Simulation summary

According to r2SCAN, tetragonal BaAgSF (P4/nmm) has an average volume per atom of 21.1 Å^3/atom.
According to r2SCAN+U, orthorhombic ferrous dititanate (Cmcm) has a formation energy per atom of -2.86 eV per atom.
According to derived from the RPA on the spins' coupling (on r2SCAN+U's orbitals), triclinic Ba2Cu2VF12 (P-1) (remark: too small to rank the orders) has an energy gain of the best antiparallel spin arrangement over parallel alignment in the random phase approximation of 4 meV per magnetic atom.
According to r2SCAN, orthorhombic Cr3B4 (Immm) has a maximum on-site magnetic moment of 1.48 μB, a magnetization of 0.00 T, an absolute spin polarisation at the Fermi level of 0.00 % and an energy change from FM to the most stable non-FM ordering of -28 meV per magnetic atom.
According to r2SCAN, tetragonal CuZn2InSe4 (I-42m) has a compression modulus of 63 GPa.
At the r2SCAN level, orthorhombic Nb4BeC2 (Cmcm) shows a formation energy per atom of -0.55 eV per atom.
At the r2SCAN level, KMgBi (P4/nmm) shows a net magnetization of 0.00 μB/atom.
According to DD-RSH-CAM, monoclinic Sr2SiS4 (P2_1/m) has a calculated Eg (DD-RSH-CAM) of 4.79 eV. Experimentally, Sr2SiS4 (P21/m) has an optical gap of 4.35 eV (roughly, the onset of absorption, at an unstated temperature, by diffuse reflectance, on a powder).
According to HSE06, LiSrAs (Pnma) has a net magnetization of 0.00 μB/atom.
At the r2SCAN level, BaSiN2 (Cmce) shows an average volume per atom of 15.2 Å^3/atom. Experimentally, it has a volume of 15.09 Å³/atom (150 K, diffraction).
According to r2SCAN, chalcopyrite zinc silicon diarsenide (I-42d) has a ΔE for As(s) release of 0.56 eV per As atom and a mass of arsenic liberated in step 1 relative to initial sample mass of 61.6 %.
According to r2SCAN, orthorhombic Y3Pt(010) (Pnma) has a surface formation energy of 1.05 J m-2.